Simulation summary

## niobium tungsten molybdenum sulfide NbWMoS6 (space group Cm)
rVV10 results
lowest optical phonon at the zone centre (negative if imaginary): 104.2 cm⁻¹

## B4N3P (space group Amm2)
r2SCAN results
energy of formation: -0.63 eV/atom

## MnCo3 (space group P63/mmc), +1% biaxial strain in the (0001) plane
r2SCAN-L results
net moment: 0.71 μB/atom
expt.: unstrained Co0.75Mn0.25 (alloy, Fm-3m): saturation moment per atom 0.5 μB (magnetisation)

## intermetallic WIr7 (space group Fm-3m)
optB88-vdW results
volume: 14.7 Å³/atom